Computed values

Formula  Symmetry  Case  experiment  Method  Computed band gap [eV]
CdAg2SiS2Se2  No. 5  +1.6% uniaxial strain parallel to [010]  -  HSE06  1.72
CO2  No. 62  -  -  HSE06+D3  8.37
Rh4Ni3PtGe4  P-43m  at 3 GPa  -  HSE06  0.00
Rh3Fe2Ge  No. 164  in the Fe2Co3Ge lattice  -  PBEsol  0.00
rock-salt ScSb  No. 225  -  -  r2SCAN  0.00
Pd3Cu7  C2/m  +1.2% uniaxial strain along [001]  -  HSE06  0.00
HgSn2PbSe4  No. 65  -  -  r2SCAN  0.00
ZrVS2Se2  No. 164  -  -  LDA (VWN)  0.00
γ-Si3N4  -  (111)-plane biaxial strain: +3%, cell clamped out of plane  unstrained Si3N4 (cubic spinel, Fd-3m): band gap 4.8 eV (powder, soft X-ray absorption and emission spectroscopy)  HSE06  4.10
ordered Hg0.75Mg0.25S  No. 38  -  -  HSE06  1.16
HfLaNO2  No. 51  at p = 7.5 GPa  HfLaNO2 (Pnma) at ambient pressure: band gap 3.35 eV  HSE06@PBE  2.51
Ti2Si  No. 140  in the Ti2Ge lattice  -  r2SCAN  0.00